Computed values

ordered Sc$_{0.5}$Al$_{0.5}$N (P$\bar{3}$m1, trigonal); DFT-PBE; calculated smallest direct gap: 1.353 eV
Zn$_{2}$NaBaGe$_{2}$ (P$\bar{6}$m2, hexagonal); MACE-MPA-0 (machine-learned potential) (remark: doubtful: it relaxed to a cell whose proportions differ from the given one's by over 8%); volume: 23.3 Å³ per atom
PbZrSr$_{2}$O$_{6}$ (P4mm, tetragonal); r2SCAN+rVV10; formation energy: -2.75 eV per atom
Ga4TeSe2S (P3m1); PBE+D3(BJ); mean electron effective mass: 0.12 electron masses
AlIn$_{3}$N$_{3}$Sb (Pmm2, orthorhombic), +3.6% [100]/[001] shear strain; DFT-PBE; density of states within about 0.2 eV of the Fermi level: 0.156 states/eV per atom
PtSe$_{2}$ (platinum diselenide), sheet, uniaxial ΔL/L$_{0}$ = +1.2% along the in-plane direction orthogonal to a shortest lattice vector; DFT-HSE06; calculated band gap: 1.94 eV
Ni$_{2}$NbSc (Pm, monoclinic), uniaxial strain ε = +1.5% along [001]; DFT-PBE; lattice constant a: 3.055 Å; lattice constant b: 4.129 Å; lattice constant c: 5.162 Å; density: 6.880 g/cm³; mean distance to the nearest neighbour: 2.613 Å; shortest distance from Ni to its first shell of neighbours: 2.605 Å
VZrHfN$_{3}$ (Imm2, orthorhombic), (001) plane strained biaxially by -1%; SevenNet-l3i5 (machine-learned potential); energy relative to the unstrained cell: 2.874 meV/atom; mean in-plane stress, positive in tension: -4.225 GPa
IrCuAl (C2/m); DFT-PBE; volume: 13.6 Å³ per atom
Li2S (Fm-3m); PBEsol+D3(BJ) (remark: without LO-TO splitting); highest zone-center phonon frequency: 433 cm⁻¹ [observed: highest zone-centre phonon 373 cm⁻¹ (powder, Raman spectroscopy)]
Ba2CaWS6 (I4/m), +3% biaxial strain in the (100) plane, other dimensions held; vdW-DF2; calculated smallest direct gap: 0.489 eV
CaZnPt2F12 (P-1); PET-MAD-S 1.6 (machine-learned potential); bulk modulus: 31 GPa